According to r2SCAN, B1 cadmium sulphide (biaxial ε_∥ = +2%, (001) plane) has a cell volume per atom of 20.8 Å³ per atom. As measured, unstrained CdS (F-43m) has a volume of 24.81 Å³/atom (diffraction). At the PET-OMat-S (machine-learned potential) level, Cr7Nb (I4/mmm) shows a cell volume per atom of 12.4 Å³ per atom. According to PBEsol, Cd3MgSeTe3 (P3m1) (-0.75% [11-20] uniaxial strain) has a cell volume per atom of 32.3 Å³ per atom. According to r2SCAN, KNbSe3 (R-3) has a cell volume per atom of 29.2 Å³ per atom. According to rVV10, TiPdPtTe3Se3 (R3) has a cell volume per atom of 25.1 Å³ per atom. According to r2SCAN, CdMgS2 (I41/amd) has a cell volume per atom of 19.1 Å³ per atom. At the HSE06 level, silicon (Cmmm) shows a cell volume per atom of 14.8 Å³ per atom. Experiment gives Si (Fd-3m) a volume of 20.02 Å³/atom (300 K, diffraction). According to r2SCAN, Al8P5Sb3 (Pm) (biaxial ε_∥ = +1.5%, (010) plane) has a cell volume per atom of 24.0 Å³ per atom. According to PET-OMat-S (machine-learned potential), F6MnSr (R-3m) has a cell volume per atom of 13.1 Å³ per atom. At the PET-OMAD-S (machine-learned potential) level, Cs2GeHgSe4 (I-42m) shows a cell volume per atom of 31.4 Å³ per atom. At the HSE06 level, Ga2AlPAs2 (P3m1) (at 8 GPa) shows a cell volume per atom of 20.2 Å³ per atom. At the optPBE-vdW level, C2Mo3P2Ti (P3m1) shows a cell volume per atom of 12.8 Å³ per atom. According to r2SCAN+SOC, HfN6Ta2V3 (P-6m2) has a cell volume per atom of 9.7 Å³ per atom. At the LDA level, CaMg2Te3 (C2/m) shows a cell volume per atom of 26.7 Å³ per atom. At the HSE06 level, HfMg2Zn2Zr7 (I4mm) (+1% [001] uniaxial strain) shows a cell volume per atom of 21.9 Å³ per atom. At the MACE-MPA-0 (machine-learned potential) level, WMo2Cr (Imm2) shows a cell volume per atom of 14.8 Å³ per atom. At the PBEsol+D3 level, Au2Cs3KP2 (Pm) shows a cell volume per atom of 31.4 Å³ per atom. According to PBEsol, titanium mononitride (P63/mmc) (initially P63/mmc) has a cell volume per atom of 10.9 Å³ per atom. In experiments on TiN (Fm-3m), the volume is 9.51 Å³/atom (diffraction). At the PBEsol level, AlB2InSb4 (Pmm2) shows a cell volume per atom of 24.2 Å³ per atom. According to PBEsol, AlNbNi (F-43m) has a cell volume per atom of 15.6 Å³ per atom. At the r2SCAN level, dihafnium silicide (I4/mcm) (+2% [110] uniaxial strain) shows a cell volume per atom of 18.7 Å³ per atom. According to MACE-MPA-0 (machine-learned potential), AlGaN2 (Cmmm) has a cell volume per atom of 11.6 Å³ per atom. According to PET-MAD-S 1.6 (machine-learned potential), KP2Pt2 (I4/mmm) has a cell volume per atom of 21.7 Å³ per atom. At the HSE06 level, AlGa3S4 (C2) shows a cell volume per atom of 21.2 Å³ per atom.